{"formula": "PbSrNb2O6", "sg": "P4/mmm, No. 123", "case": "+1.2% (001) biaxial strain", "xc": "r²SCAN", "computed band gap [eV]": 0.00}
{"formula": "Os2BSb", "sg": "P21, No. 4", "xc": "r²SCAN", "computed band gap [eV]": 0.00}
{"formula": "HgZn5Se6", "sg": "Pm, No. 6", "xc": "GGA-PBEsol", "computed band gap [eV]": 0.59}
{"formula": "RhCo4Ag", "sg": "P-6, No. 174", "xc": "RPBE", "computed band gap [eV]": 0.00}
{"formula": "Cd4HgTe5", "sg": "R3m, No. 160", "xc": "revPBE", "computed band gap [eV]": 0.25, "lab value": "Cd4HgTe5 (alloy, F-43m): band gap 1.05 eV (300 K, optical transmission)"}
{"formula": "ZnSnO3", "sg": "R32", "xc": "HSE06+D3(BJ)", "computed band gap [eV]": 2.93, "lab value": "ZnSnO3 (phase not stated): band gap 3.5 eV (1e+20 carriers per cm³)"}
{"formula": "Ba2ZrTiO6", "sg": "P4/mmm", "case": "+2.4% biaxial strain in the (001) plane", "xc": "HSE", "computed band gap [eV]": 3.58, "lab value": "unstrained Ba2ZrTiO6 (alloy, Pm-3m): band gap 3.3 eV (diffuse reflectance)"}
{"formula": "SrAl2HfO6", "sg": "Imm2", "case": "-3% uniaxial strain along [100]", "xc": "GGA-PBEsol", "computed band gap [eV]": 4.02}
{"formula": "Ga2O3", "sg": "R3m, No. 160", "xc": "HSE06@PBE", "computed band gap [eV]": 3.54, "lab value": "Ga2O3 (C2/m): band gap 4.9 eV (direct)"}
{"formula": "GaAl2BN4", "sg": "P3m1, No. 156", "case": "at 3 gigapascals", "xc": "GGA-PBEsol", "computed band gap [eV]": 3.49}
{"formula": "Ba2PCl", "sg": "R-3m, No. 166", "case": "ε_biax = +3% in the (10-10) plane, all other strains zero", "xc": "HSE06@PBE", "computed band gap [eV]": 1.95}
{"formula": "GeSi6C7", "sg": "R3m, No. 160", "case": "at 3 gigapascals", "xc": "GFN1-xTB (tight binding)", "computed band gap [eV]": 0.00}